Crystal, Symmetry, System, observed, Functional, Remark, Result
Ga, Cmce, at 8 GPa, -, PBE, -, maximum first-shell bond length around gallium 2.708 Å; ΔV/V -11.32 %
YScSi2O7, C2, +3.6% biaxial strain in the (001) plane, -, PBEsol, doubtful, effective mass of electrons 0.89 m_e
In3GaN4, C2/m, -, -, PET-MAD-S 1.6 (machine-learned potential), -, cell volume per atom 12 Å3/atom
InVCSn, P3m1, at 1.5 GPa, -, PBEsol, -, magnetic moment 0.1 μB per atom
PtIn2, Fm-3m, -, volume 21.37 Å³/atom (diffraction), PET-OMat-S (machine-learned potential), -, cell volume per atom 23 Å3/atom
α-quartz GeO2, P3_121, -0.75% uniaxial strain along [11-20], "unstrained GeO2 (hexagonal, α-quartz type, P3121): density 4.228 g/cm³; unstrained GeO2 (α-quartz type, P3121): a = 4.987, c = 5.652 Å (299 K)", PBE, -, a-axis lattice constant 5.088 Å; c lattice constant 5.776 Å; ρ 4.044 g/cc; avg. NN distance rNN 1.767 Å; shortest O–neighbor distance in the first coordination shell 1.766 Å; maximum first-shell bond length around oxygen 1.772 Å
RuCo, C2/m, -, -, MACE-MPA-0 (machine-learned potential), -, bulk modulus B0 255 GPa
In3GaH12, R-3m, -, -, SevenNet-0 (machine-learned potential), -, C44 13.04 GPa; Poisson's ratio (Hill) 0.211; longitudinal acoustic velocity (polycrystalline average) 3.746 km s⁻¹; polycrystalline shear wave velocity 2.266 km s⁻¹; elastic Debye temperature θD 300.9 K
GaPS2Te2, C2, -, -, PBE+D3(BJ), -, ρ 4.117 g/cc; avg. NN distance rNN 2.261 Å; a-axis lattice constant 8.286 Å; cell length b 9.603 Å; c lattice constant 5.818 Å; lattice parameter β (conventional cell) 133.0 deg
GaB6As5Sb2, R3m, -, -, r2SCAN, doubtful: it includes the strain energy of another functional's geometry, formation energy per atom 0.1 eV atom⁻¹
Sc3In2N5, R-3m, -, -, PET-OMat-S+D3(BJ) (machine-learned potential), -, C44 96.45 GPa; Poisson's ratio (Hill) 0.246; longitudinal acoustic velocity (polycrystalline average) 7.453 km s⁻¹; polycrystalline shear wave velocity 4.327 km s⁻¹; elastic Debye temperature θD 627.8 K
TiTaC2, Pmmn, +2.4% uniaxial strain along [100], -, PBEsol, -, lowest optical phonon frequency at Γ (imaginary shown as negative) 127.4 cm^-1